DFT results

When an isolated sheet of MoWSe$_{3}$Te (C2/m) (1-layer) is calculated with rev-vdW-DF2, the formation energy is -0.4 eV per atom.
When a neutral vacancy on the copper sublattice in CuW (P4/mmm) (simulation box of 32 atoms) is calculated with PBE, the density of states within about 0.4 eV of the Fermi level is 0.707 states/eV per atom.
We ran LDA on a neutral vacancy on the aluminum sublattice (site 5 of 5) in GaAl$_{5}$As$_{2}$Sb$_{4}$ (C2) (simulation box of 36 atoms) and found that its calculated widest gap near the Fermi level is 0.405 eV and its calculated gap between filled and empty levels is 0.000 eV.
When a neutral vacancy on the zinc sublattice in ZnLi (P4/mmm) (simulation box of 32 atoms) is calculated with revPBE, the density of states within about 0.4 eV of the Fermi level is 0.297 states/eV per atom.
When Ag$_{4}$NaKS$_{3}$ (Cm) is calculated with rSCAN (remark: doubtful: it includes the strain energy of another functional's geometry), the formation energy is -0.5 eV per atom.
When a (1 0 0) slab of PtTiSiGe (Pmn2$_{1}$) (film thickness 7.3 Å) is calculated with LDA, the density of states within about 0.2 eV of the Fermi level is 0.757 states/eV per atom.
When a (1 1 1) slab of diamond cubic Si (Fd-3m) (H-capped slab of thickness 18.8 Å) is calculated with SCAN, the electron affinity is 3.8 eV.
When a (0 0 1) slab of GaV$_{4}$S$_{8}$ (F-43m) (film thickness 4.8 Å) is calculated with r²SCAN (remark: doubtful), the ionization potential is 5.3 eV.
We ran GFN1-xTB (tight binding) on neutral lithium at an interstitial site in ordered W$_{0.5}$Mo$_{0.5}$S$_{2}$ (P-6m2) (simulation box of 24 atoms) (remark: doubtful: it relaxed to a cell whose proportions differ from the given one's by over 8%) and found that its calculated widest gap near the Fermi level is 0.379 eV and its calculated gap between filled and empty levels is 0.000 eV. Experimentally, undoped W0.5Mo0.5S2 (alloy, P63/mmc) has a band gap of 1.4 eV (photoluminescence at ambient conditions).
When cubic CdTe is calculated with PBE, the highest zone-centre vibration of the computed cell is 136.5 cm⁻¹.
When ordered Cd$_{0.8}$Hg$_{0.2}$Te (I-4) is calculated with PET-MAD-S 1.6 (machine-learned potential), the bulk modulus is 37 GPa.
We ran optB88-vdW on titanium incorporated on the bismuth sublattice (site 1 of 2) in AlGaBi$_{2}$O$_{6}$ (R3) (1 out of 8) (remark: doubtful: it includes the strain energy of another functional's geometry) and found that its substitution energy is -3.1 eV.